Compound  Space group  Theory  V/N [Å³/atom]  experiment
Co2SiY  R-3m  GGA-PBE  16  -
BN  F-43m  vdW-DF-cx  6  volume = 5.91 Å³/atom (diffraction)
Br6Li3Mo  R3m  r2SCAN+D4  26  -
Li2MnO4V  Imma  r2SCAN+U  9  -